Calculations on Mg<sub>5</sub>Pd<sub>4</sub>Pt [P4/mmm] with MACE-MPA-0 (machine-learned potential) (remark: doubtful: it relaxed to a cell whose proportions differ from the given one's by over 8%) yield a ΔE<sub>f</sub> of -0.76 eV/atom.
Calculations on PbFe<sub>2</sub>Cl<sub>6</sub> [P-31m] with PBEsol+SOC yield a N(E) within ~0.2 eV of E<sub>F</sub> of 1.078 states/eV per atom, a largest local magnetic moment (spin contribution) of 3.493 Bohr magnetons and a largest orbital moment magnitude on any atom of 0.144 Bohr magnetons.
Calculations on Ru<sub>2</sub>CoNiAl<sub>4</sub> [P4mm] with DFT (LDA) yield an atomic volume of 12.1 Å^3/atom.
With PBEsol+SOC, we obtain for D03 Fe<sub>3</sub>Ge (spins ferromagnetic) a N(E) within ~0.2 eV of E<sub>F</sub> of 0.768 states/eV per atom, a largest local magnetic moment (spin contribution) of 2.532 Bohr magnetons and a largest orbital moment magnitude on any atom of 0.048 Bohr magnetons. In experiments on Fe3Ge (Pm-3m), the ordered moment is 2.2 μB (for Fe, by magnetisation measurements).
With PET-MAD-S 1.6 (machine-learned potential), we obtain for Cs2SnF2Br2Cl2 [Fmmm] an atomic volume of 31.0 Å^3/atom.
Calculations on A15 V<sub>3</sub>Co (+1% uniaxial strain along [110]) with DFT-PBEsol yield an E(ε) − E(0) of 1.053 meV per atom and a σ<sub>uniaxial</sub> (tensile > 0) of 2.775 GPa.
Calculations on Nb<sub>2</sub>V<sub>2</sub>C<sub>3</sub> [C2/m] with DFT (r2SCAN) yield a calculated VBM–CBM gap of 0.00 eV.
With hybrid DFT (HSE06), we obtain for ZnSn<sub>2</sub>Se<sub>3</sub> [I4/mmm] a N(E) within ~0.2 eV of E<sub>F</sub> of 0.059 states/eV per atom.
Calculations on CsUTiTe5 [Pmma] (+2.4% biaxial strain in the (001) plane) with SevenNet-l3i5 (machine-learned potential) yield an E(ε) − E(0) of 4.020 meV per atom and an average of the two in-plane principal stresses (tension taken as positive) of 0.730 GPa.
Calculations on NaYSSe [R3m] with AM05 yield an energy at which optical absorption first reaches 10 per micrometre of 2.843 eV, a reflectivity at 589 nm of 22.99 %, a refractive index at 589 nm of 2.842, an extinction coefficient at 589 nm of 0.000, a refractive index at 193 nm of 2.255 and an extinction coefficient at 193 nm of 2.043.
Calculations on Cu<sub>3</sub>Bi [I4/mmm] with hybrid DFT (HSE06) (remark: without LO-TO splitting) yield an ω<sub>max</sub>(Γ) of 146 1/cm.
Calculations on Sc<sub>3</sub>Al [Pm-3m] with DFT-PBEsol yield a ρ of 3.210 g/cm³, an average distance from each atom to its closest neighbor of 3.093 Å, a lattice parameter a of 4.375 Å and an average distance from the Sc site to its first coordination shell of 3.093 Å.
Calculations on GeCrF<sub>6</sub> [R-3m] (on the lattice of GeWF6) with DFT-PBEsol yield a net spin moment of 0.50 μB per atom.
Calculations on AlNiO<sub>3</sub> [R3c] with DFT (r2SCAN) yield a bulk modulus B of 244 GPa.
Calculations on W<sub>5</sub>SiN<sub>6</sub> [P3m1] with DFT (r2SCAN) yield a ρ of 12.69 g/cm³, an average distance from each atom to its closest neighbor of 1.935 Å, a lattice parameter a of 2.885 Å, a unit-cell edge length c of 18.72 Å and an average distance from the Si site to its 4 nearest neighbors of 1.746 Å.
With MACE-MPA-0 (machine-learned potential), we obtain for Ti<sub>3</sub>Co<sub>2</sub>Ni [C2/c] an atomic volume of 13.5 Å^3/atom.